First-principles data

crystal & symmetry & functional & remark & volume [Å³/atom] & measured \\
\hline
L12 HfRh$_{3}$ & - & r²SCAN & - & 15.0 & volume = 14.96 Å³/atom (diffraction) \\
Cd$_{3}$Zn$_{2}$Se$_{3}$S$_{2}$ & No. 8 & PET-OMat-S (machine-learned potential) & - & 25.7 & - \\
tetragonal double perovskite Cs$_{2}$AgAuCl$_{6}$ & - & MACE-MPA-0 (machine-learned potential) & - & 31.7 & volume = 29.98 Å³/atom (diffraction) \\
Mg3SiO & Imma & GGA-PBEsol & - & 14.7 & - \\
AgCu$_{2}$ & No. 139 & GGA-PBEsol & - & 13.3 & - \\
In$_{2}$AlN$_{3}$ & No. 164 & GGA-PBEsol & - & 11.1 & - \\
Mg$_{2}$Ga & No. 189 & GGA-PBEsol & - & 19.9 & Mg2Ga (P-62c): volume = 20.15 Å³/atom (diffraction) \\
InGa$_{3}$AlP$_{4}$Sb & No. 6 & r²SCAN & - & 22.9 & - \\
CaHfIr & No. 129 & PET-OMat-S (machine-learned potential) & - & 24.7 & - \\
Ca$_{2}$MgAsSb & No. 36 & GGA-PBEsol & - & 27.2 & - \\
Na$_{2}$CdBr$_{4}$ & No. 65 & SCAN+rVV10 & - & 28.0 & - \\
TiV$_{2}$N & No. 129 & SG4 & - & 11.4 & - \\
Zr$_{3}$Ti$_{3}$N & No. 1 & r²SCAN & - & 18.1 & - \\
CdHg$_{2}$S$_{3}$ & No. 36 & GGA-PBEsol & - & 25.3 & - \\
potassium bromide & No. 160 & HSE06 & - & 37.2 & KBr (Fm-3m): volume = 35.69 Å³/atom (diffraction) \\
LiBaNb$_{2}$O$_{6}$ & No. 123 & GGA-PBEsol & - & 12.8 & - \\
orthorhombic dichromium boride & - & PET-OMat-S (machine-learned potential) & - & 9.4 & Cr2B (I4/mcm): volume = 9.67 Å³/atom (diffraction) \\
Ag$_{8}$In & No. 139 & GGA-PBEsol & - & 17.1 & - \\
Sr$_{2}$CoVO$_{6}$ & No. 225 & SG4 & - & 10.7 & - \\
VCu3O6 & Cmc21 & r²SCAN & - & 12.5 & - \\
Mn3FePdNi5 & Pmm2 & SevenNet-l3i5 (machine-learned potential) & doubtful: it relaxed to a cell whose proportions differ from the given one's by over 8% & 11.8 & - \\
full-Heusler HfNi2Sn & Fm-3m & HISS & - & 14.9 & volume = 15.19 Å³/atom (diffraction) \\
Sr2La6Li3Mg & I4mm & r²SCAN & - & 35.7 & - \\
TaPtGe & No. 11 & GGA-PBEsol & - & 15.9 & - \\
ZnSnAsSb & No. 24 & vdW-DF2 & - & 32.4 & - \\
IrNiSi & No. 129 & LDA & - & 12.0 & - \\
Fe$_{4}$As$_{4}$SbP$_{3}$ & No. 8 & r²SCAN & - & 14.6 & - \\
Cu$_{2}$InAlS$_{2}$Se$_{2}$ & No. 5 & r²SCAN & - & 21.3 & - \\
ZrSnS$_{2}$Se$_{2}$ & No. 12 & HSE06+D3 & - & 25.3 & - \\
ZnGePAs & No. 9 & GGA-PBEsol & - & 21.0 & - \\
barium zirconium oxide & No. 167 & GGA-PBEsol & - & 14.6 & BaZrO3 (Pm-3m): volume = 14.73 Å³/atom (diffraction) \\
HfWSi & No. 62 & r²SCAN & - & 16.4 & - \\